Within CHGNet 0.3.0 (machine-learned potential), the (10-10) surface plane of Mg2ZnO3 [P-3m1] (7.8-Å-thick slab) is found to have a surface formation energy of 2.1 J/m2.
Within DFT-PBEsol, a neutral V(O) center (next to 2 Hf) in Ba2ZrHfO6 [P4/mmm] (30-atom simulation cell) is found to have an average outward breathing displacement of the defect's nearest neighbours of 0.019 Å and a largest displacement of a host atom of 0.061 Å.
A Hg(Al) center in Al2AsPO8 [I-4] (1 in every 4 substituted) was studied in DFT-r2SCAN (remark: doubtful: it includes the strain energy of another functional's geometry), where its energy of substitution equals 9.8 eV.
Within DFT-PBE, the (001) surface plane of GeSiO4 [P21/c] (9.4-Å-thick slab) is found to have a surface formation energy of 1.3 J/m2.
Within PET-OMAD-S (machine-learned potential), Tl2ZnGeSe4 [I-42m] (remark: without LO-TO splitting) is found to have a highest phonon wavenumber at q = 0 (without LO–TO splitting) of 271 cm-1.
A C(N) center in GaAlNAs [Pmm2] (dopant: C, 25%) was studied in DFT-PBE, where its unit-cell edge length a equals 3.406 Å, its b-axis length equals 3.664 Å, its lattice constant c equals 5.355 Å, its mean distance between the dopant and its 4 nearest neighbours equals 2.004 Å and its volume change per atom equals 0.762 %.
A neutral Sc(Ga) center in GaScAl2O6 [R3] (40-atom simulation cell) was studied in GLLB-SC, where its calculated largest eigenvalue gap in the neighborhood of the Fermi level equals 7.572 eV and its calculated HOMO-LUMO energy gap ΔE_HL equals 7.572 eV.
The (010) surface plane of BaN2 (barium pernitride) [C2/c] (8.7-Å-thick slab) was studied in DFT-r2SCAN, where its workfunction equals 1.6 eV.
Within DFT-PBE, AgFeAs [P4/nmm] is found to have a formation energy of 0.0 eV/atom.
Within DFT-PBEsol, the (11-20) surface plane of AgGaSeTe [P3m1] (3.8-Å-thick slab) (remark: doubtful: the cells may differ in a second way, such as a distortion that only some of them made, so their differences needn't come from the stated change) is found to have an EA of 4.0 eV.
Within DFT-PBEsol, MoRu2Al [Fm-3m] (remark: doubtful) is found to have a N(E) within ~0.4 eV of E_F of 0.748 states/eV per atom.
The (010) surface plane of CrVP2 [Imm2] (4.7-Å-thick slab) was studied in WC (remark: doubtful: it includes the strain energy of another functional's geometry), where its surface formation energy equals 2.9 J/m2.
The (001) surface plane of rutile ruthenium dioxide (7.7-Å-thick slab) was studied in DFT-PBEsol, where its average nearest-neighbor distance equals 1.880 Å, its film thickness measured between the outermost atomic centers equals 6.016 Å and its shortest interatomic contact equals 1.827 Å.
La3GdPt4Bi4 [P-43m] was studied in SevenNet-0+D3(BJ) (machine-learned potential), where its VRH shear modulus G equals 26.52 GPa, its Hill-averaged Young's modulus equals 72.12 GPa, its highest phonon frequency at q = 0 for the cell used in the calculation equals 141.8 cm-1, its ΔE_mix vs. F-43m GdPtBi and F-43m LaPtBi equals 1.681 meV/atom, its polycrystalline Poisson's ratio ν (Hill average) equals 0.360 and its longitudinal sound speed in the polycrystalline material equals 3.261 km/s.
Within PBEsol+U, NaCoF4 [Cmmm] (remark: doubtful) is found to have a directionally averaged hole effective mass (harmonic mean) of 4.934 m₀.
A sheet of MnP2SnS6 [C2] (1 layer) was studied in r2SCAN+rVV10 (remark: doubtful: it includes the strain energy of another functional's geometry), where its formation energy equals -0.5 eV/atom.
Within DFT-r2SCAN, the (10-10) surface of Ga5AlN6 [P31m] (14.3 Å film) is found to have an average nearest-neighbor distance of 1.897 Å, a film thickness measured between the outermost atomic centers of 12.76 Å and a shortest interatomic contact of 1.835 Å.
Within LAK, In4GaAlAs2P4 [Cm] is found to have a mean atomic volume of 26 Å^3/atom.
The (11-20) surface plane of YAlO3 (yttrium orthoaluminate) [R-3c] (5.3-Å-thick slab) was studied in DFT-PBEsol, where its EA equals 2.3 eV.
A 2D form of 3R-tungsten disulfide (3 layers thick) was studied in r2SCAN+D3(BJ) (remark: doubtful), where its ionisation energy equals 5.3 eV. In the lab, WS2 (R3m) shows an ionisation energy of 5.74 eV (film, 1 layer).
Within DFT-PBEsol, the (11-20) surface plane of wurtzite indium nitride [P63mc] (5.3-Å-thick slab) is found to have an average nearest-neighbor distance of 2.093 Å, a film thickness measured between the outermost atomic centers of 3.641 Å and a shortest interatomic contact of 2.066 Å.
A neutral V(As) center (next to 1 B) in AlBAs2 [R3m] (28-atom simulation cell) was studied in DFT-PBE, where its net spin magnetisation per cell equals 0.998 μ_B and its maximum local spin moment equals 0.249 μ_B.
Within DFT-PBE, the (11-20) surface of PbSnSb2 [R3m] (6.2 Å film) (remark: doubtful) is found to have a N(E) within ~0.2 eV of E_F of 0.473 states/eV per atom.
Within DFT (LDA), Ge substituting for Sb (site 2 of 2) in Ga3AsSb2 [P3m1] (25% Ge) (remark: doubtful) is found to have a N(E) within ~0.4 eV of E_F of 0.217 states/eV per atom.
Within DFT-PBEsol, the (001) surface plane of B20 cobalt monosilicide (11.0-Å-thick slab) is found to have a workfunction of 4.6 eV. Measurements on CoSi (P213) find a work function of 4.87 eV (polycrystal).
wurtzite ZnTe [P63mc] was studied in DFT (LDA) (remark: doubtful: it includes the strain energy of another functional's geometry), where its formation energy equals -0.4 eV/atom. In experiments on ZnTe (zincblende, F-43m), the formation enthalpy is -120.5 kJ/mol, or -0.6244 eV/atom (298 K).
Within DFT-PBE, alpha-copper indium diselenide is found to have a unit-cell edge length a of 5.863 Å, a lattice constant c of 11.80 Å, a D_calc of 5.507 g/cm3, an average nearest-neighbor distance of 2.496 Å and a shortest interatomic contact of 2.443 Å. Experiment gives it a = 5.782, c = 11.564 Å (chalcopyrite) and a density of 5.78 g/cm³ (tetragonal).
NiFe [C2/m] was studied in SevenNet-0 (machine-learned potential), where its mean atomic volume equals 11 Å^3/atom. When NiFe (P4/mmm) is measured, the volume is 11.49 Å³/atom (diffraction).
Within DFT (LDA), a (100) film of Li2VO2F (about 9 Å thick (on the ordered crystal's own axes), with Ni for the outermost V) is found to have a magnetic moment per atom of 0.2 μ_B/atom.
Within DFT-PBEsol, the (010) surface plane of AuGaO3 [Cc] (12.5-Å-thick slab) is found to have an EA of 5.0 eV.
The (10-10) surface plane of MgS (magnesium sulfide) [P63mc] (3.5-Å-thick slab) was studied in DFT-PBEsol, where its ionisation energy equals 6.1 eV.
Within rev-vdW-DF2, Sb substituting for W (next to 4 Se, 2 Te and 2 W) in W3MoSe4Te4 [Pm] (1 in 6) (remark: doubtful: it includes the strain energy of another functional's geometry) is found to have an energy of substitution of 2.4 eV.